{"compound": "RuPt", "space_group": "P4/mmm", "method": "PET-OMat-S (machine-learned potential)", "volume [Å³ per atom]": 14.6}
{"compound": "rhombohedral GeSe", "system": "(11-20) surface plane, 21.5 Å thick film", "method": "DFT (r2SCAN)", "electron affinity χ [eV]": 4.17, "expt.": "GeSe (Pnma): electron affinity = 4.27 eV (ionisation energy less the band gap)"}
{"compound": "SrPbHf2Si6O18", "space_group": "P312", "method": "DFT (r2SCAN)", "crystallographic density D_x [g/cc]": 4.827, "average distance from each atom to its closest neighbor [angstrom]": 1.725, "length of lattice vector a [angstrom]": 6.625, "c [angstrom]": 10.03, "average distance from Pb to its 6 nearest neighbors [angstrom]": 2.659, "average distance from Sr to its 6 nearest neighbors [angstrom]": 2.646}
{"compound": "Ag2S (silver sulfide)", "space_group": "Cmcm, No. 63", "system": "(100) surface plane, 4.6 Å thick film", "method": "DFT (PBE)", "IP [eV]": 5.67}
{"compound": "PdNi2", "space_group": "P-3m1", "system": "neutral Ni-on-Pd antisite, 27-atom cell", "method": "DFT (PBE)", "average outward displacement of the defect's nearest neighbors [angstrom]": -0.031, "maximum host-atom displacement [angstrom]": 0.033}
{"compound": "BiSbIBr5", "system": "sheet", "method": "DFT (PBE)", "remark": "doubtful: the cell and its end members may not have kept one structure", "ΔE_mix vs. isostructural 2D BiSbI6 and 2D BiSbBr6 [meV per atom]": 1.116}
{"compound": "Ni3FePd5Co3 intermetallic", "space_group": "P31m, No. 157", "method": "EAM (force field)", "shear modulus (VRH average) [GPa]": 47.98, "Hill-averaged Young's modulus [GPa]": 130.8, "largest normal-mode wavenumber at the simulation cell's Brillouin-zone center [1/cm]": 260.6, "NiFe2Co–NiPd2Co mixing energy (P-6m2 endmembers as reference) [meV per atom]": -9.449}
{"compound": "La4Y2O9 (lanthanum yttrium oxide)", "space_group": "C2/m, No. 12", "system": "(001) surface plane, 8.8 Å thick film", "method": "DFT (PBE)", "IP [eV]": 4.91}
{"compound": "C", "space_group": "R-3", "system": "(10-11) surface, 10.2 Å film, hydrogen-capped", "method": "HSE06@PBE", "electron affinity χ [eV]": 0.77}
{"compound": "ordered In0.4Ga0.6P", "space_group": "Imm2, No. 44", "system": "(100) surface plane, 8.0 Å thick film", "method": "PBE0@PBE", "calculated VBM–CBM gap [eV]": 2.71, "expt.": "In0.4Ga0.6P (alloy, F-43m): optical gap = 1.85 eV (continuous film 3-3.5 nm thick on GaP(111), ion-implanted and annealed, light absorption edge extrapolation)"}
{"compound": "TaNb3Sb4", "space_group": "Pmm2", "system": "neutral Sb vacancy (site 4 of 4), 32-atom cell, from the pure elements", "method": "DFT (PBEsol)", "remark": "doubtful: it includes the strain energy of another functional's geometry", "E_f [eV]": 4.42}
{"compound": "Hf2GeSiO8", "space_group": "C2/m", "method": "DFT (PBEsol)", "CBM effective mass [m0]": 0.38}
{"compound": "TiP-type ZrAs", "space_group": "P63/mmc", "system": "(11-20) surface, 9.5 Å film", "method": "DFT (PBEsol)", "average distance from each atom to its closest neighbor [angstrom]": 2.614, "geometric slab thickness excluding atomic radii [angstrom]": 8.042, "minimum atomic pair distance r_min [angstrom]": 2.547}
{"compound": "Co6PdPtSi8 (cobalt palladium platinum silicide)", "space_group": "R3, No. 146", "method": "GFN1-xTB (tight binding)", "bulk modulus B [GPa]": 157}
{"compound": "GaAlO3 (gallium aluminum oxide)", "space_group": "R3c, No. 161", "system": "(11-20) surface plane, 7.3 Å thick film", "method": "DFT (PBEsol)", "IP [eV]": 7.08}
{"compound": "FePt2Ni intermetallic", "space_group": "P4/mmm, No. 123", "system": "(110) surface plane, 7.7 Å thick film", "method": "DFT-LDA", "net magnetization [μB per atom]": 1.10}
{"compound": "Pt6LiPd3 intermetallic", "space_group": "Pm, No. 6", "method": "PET-OMat-S (machine-learned potential)", "volume [Å³ per atom]": 15.2}
{"compound": "ordered Ge0.75Si0.25", "space_group": "P3m1, No. 156", "system": "(11-20) surface plane, 7.9-Å-thick slab passivated with hydrogen", "method": "DFT (PBE)", "IP [eV]": 4.77}
{"compound": "ordered CdS0.8Se0.2", "space_group": "Imm2, No. 44", "method": "MACE-MPA-0 (machine-learned potential)", "volume [Å³ per atom]": 27.0}
{"compound": "In2BPSb2", "space_group": "P3m1, No. 156", "system": "(11-20) surface plane, 6.3 Å thick film", "method": "PBE+D3(BJ)", "E_vac − E_F [eV]": 4.10}
{"compound": "ordered ZnS0.5Se0.5", "space_group": "Cm, No. 8", "system": "(010) surface plane, 9.7 Å thick film", "method": "DFT (r2SCAN)", "remark": "doubtful: it includes the strain energy of another functional's geometry", "surface energy γ [J/m2]": 0.48}
{"compound": "ordered In0.75Ga0.25Se", "space_group": "Cm, No. 8", "method": "PBE+D3(BJ)", "calculated VBM–CBM gap [eV]": 0.32}
{"compound": "SnGe2SeTe2", "space_group": "P3m1, No. 156", "system": "(010) surface plane, 8.5 Å thick film", "method": "vdW-DF", "calculated VBM–CBM gap [eV]": 0.79}
{"compound": "ordered ScAl0.5Ga0.5O3", "space_group": "R3, No. 146", "method": "rSCAN", "volume [Å³ per atom]": 10.2}